* calcite (calcium carbonate): revPBE+D3 (remark: of the electrons alone, at long wavelengths) refractive index n 1.65, birefringence 0.190; vs expt.: refractive index = 1.59 (293 K), size of the birefringence = 0.167 (calcite, extreme red light)
* L12 LuPt3: rev-vdW-DF2 volume 16.7 A^3/atom; vs expt.: volume = 16.33 Å³/atom (diffraction)
* Ca4LaO(BO3)3 [Cm]: rev-vdW-DF2 shear modulus (isotropic average) 39.5 GPa, isotropic Young's modulus 105 GPa, isotropic Poisson's ratio 0.324, C11 153 GPa, C12 65.2 GPa, C13 81.8 GPa
* CsSmCdSe3 [#63]: LAK lattice constant a 4.404 Å, b 16.136 Å, cell parameter along the c axis 11.468 Å; vs expt.: a = 4.3, b = 15.779, c = 11.201 Å (153 K, diffraction, on the paper's own axes)
* KBaB5O9 [#14]: r2SCAN+rVV10 volume 12.1 A^3/atom; vs expt.: volume = 12.29 Å³/atom (296 K, diffraction)
* EuIr2Si2 [#139]: BEEF-vdW lattice constant a 4.130 Å, cell parameter along the c axis 10.204 Å; vs expt.: a = 4.066, c = 10.022 Å (10 K, synchrotron powder diffraction)
* K2Si2O5 [Cc]: r2SCAN cohesive energy 5.54 eV per atom
* rock-salt CaTe [Fm-3m]: vdW-DF3-opt2 B_0 40 GPa; vs expt.: bulk modulus = 42 GPa (NaCl type, mean cation polyhedral modulus, equals crystal's by symmetry)
* chalcopyrite silver aluminum sulfide: BLYP formation energy from the elements -0.91 eV per atom
* Eu3In2P4 [#58]: optB88-vdW spin moment at the Eu site 6.74 μ_B
* CrC6O6 [Pnma]: r2SCANh calculated energy band gap 4.63 eV
* CrB-type PrNi: optB86b-vdW volume 21.8 A^3/atom; vs expt.: volume = 22.06 Å³/atom (diffraction)
* perovskite potassium tantalate: vdW-DF2 (remark: the highest polar mode's) zone-center TO phonon frequency 502 cm⁻¹
* chromium(III) oxychloride [#59]: B3LYP (remark: it relaxed far from the starting structure) calculated direct gap E_g^dir 3.71 eV; vs expt.: band gap = 2.8 eV
* Cs2ZnGe3Se8 [#19]: r2SCAN+D4 volume 30.6 A^3/atom; vs expt.: volume = 30.14 Å³/atom (293 K, diffraction)
* chromite (FeCr2O4): vdW-DF3-opt2 spin moment at the Fe site 3.06 μ_B, spin moment at the Cr site 2.31 μ_B